revPBE+D3 predicts that Bi2Sb2S3Se3 in R3m has a conduction-band effective mass of 0.20 m0.

vdW-DF-cx predicts that PbGeO2 in #129 (on the lattice of SnGeO2) has a calculated band gap of 0.84 eV.

GGA-PBEsol predicts that Sb2O3 in Pccn (+3% biaxial strain in the (001) plane) has a maximum distance from Sb to its first-shell neighbors of 2.065 angstrom and a lattice strain Δd/d_0 of the (001) planes of -0.307 %.

Tersoff (force field) gives 4H-SiC (+2% uniaxial strain along [11-20]) a cell volume per atom of 10.5 Å³/atom. When unstrained SiC (27-layer polytype, R3m) is measured, the volume is 10.34 Å³/atom (diffraction).

GGA-PBE predicts that Zr3NbC4 in #166 (+1.2% uniaxial strain along [1-100]) has a cell volume per atom of 12.7 Å³/atom.

PET-OMat-S (machine-learned potential) predicts that Pt2GeSi in Pmc21 has a cell volume per atom of 16.1 Å³/atom.

SevenNet-0 (machine-learned potential) gives Sc3AlN4 in #221 a compression modulus of 215 GPa.

r²SCAN predicts that PdNi7 in #12 (remark: doubtful: it includes the strain energy of another functional's geometry) has a ΔE_f of 0.03 eV per atom.

GGA-PBE gives NaLiTa2O6 in #155 a lattice constant a of 5.400 angstrom, a unit-cell parameter c of 13.75 angstrom, a ρ_calc of 6.998 g/cm³, an average nearest-neighbor distance ⟨d_NN⟩ of 2.037 angstrom, a shortest O–neighbor distance in the first coordination shell of 1.983 angstrom and a maximum distance from O to its first-shell neighbors of 2.135 angstrom.

GGA-PBEsol predicts that Ta5MoC6 in C2/m (+1.8% shear strain between [010] and [001]) has an average nearest-neighbor distance ⟨d_NN⟩ of 2.198 angstrom, a shortest Mo–neighbor distance in the first coordination shell of 2.197 angstrom and a maximum distance from Mo to its first-shell neighbors of 2.223 angstrom.

PET-OMAD-S (machine-learned potential) predicts that InN in P63/mmc has a ΔE_f of 0.32 eV per atom. In the lab, InN (wurtzite, P63mc) shows a formation enthalpy of -21 kJ/mol, or -0.109 eV/atom (298 K).

PBE+D3 predicts that zinc-blende GaP in #216 has a mean clamped-ion dielectric constant of 10.47, a mean long-wavelength refractive index of 3.236 and a n_e − n_o of 0.000. When GaP (F-43m) is measured, the electronic permittivity is 9.11 (300 K) and the refractive index is 3.3 (at 650 nm).

GGA-PBEsol predicts that L12 NiPt3 has a Θ_D (elastic) of 313.6 K.

revPBE+D3(BJ) gives Ga2TeSe in #160 a calculated band gap of 0.24 eV. When GaTe0.5Se0.5 (alloy, monoclinic, C2/m) is measured, the band gap is 1.8 eV (nanostructure, photoluminescence).

GGA-PBEsol predicts that TaNbP2 in P-6m2 has an electronic density of states near the Fermi level (within about 0.2 eV) of 0.171 states/eV per atom and an average electron speed at the Fermi level of 3.711 10⁵ m/s.

LDA predicts that a freestanding sheet of GeInSbTe4 (on the lattice of GeBiSbTe4) (remark: doubtful) has an ionization energy of 5.53 eV.